First-principles data

DFT-HSE06 predicts that antifluorite K2Te (cell and ions relaxed in r2SCAN+rVV10) has a calculated direct band gap of 3.05 eV. HSEsol gives Cl3Ta (C2/m, #12) a calculated direct band gap of 1.33 eV. Experiment gives SrTe (Fm-3m) a smallest direct gap of 3.6 eV (optical spectroscopy). G₀W₀@r2SCAN gives rock-salt SrTe (Fm-3m) (on the r2SCAN+rVV10 structure) a calculated direct band gap of 4.11 eV. optB86b-vdW predicts that B6P (R-3m, #166) has a calculated direct band gap of 2.51 eV. G₀W₀@r2SCAN predicts that NaLuS2 (R-3m) (on the r2SCAN structure) has a calculated direct band gap of 5.07 eV. Measurements on BiOI (P4/nmm) find a smallest direct gap of 1.94 eV (298 K, optical absorption). PBE0 predicts that tetragonal BiOI (P4/nmm) (on the r2SCAN+rVV10 structure) has a calculated direct band gap of 3.29 eV. As measured, ClLi (Fm-3m) has a band gap of 9.4 eV (rock salt, mostly low-temperature values). HSE06 with spin-orbit coupling gives rock-salt ClLi (Fm-3m, #225) (based on the r2SCAN crystal structure) a calculated direct band gap of 7.74 eV. As measured, InPS4 (I-4) has a band gap of 3.44 eV. BLYP predicts that InPS4 (I-4, #82) has a calculated direct band gap of 2.24 eV.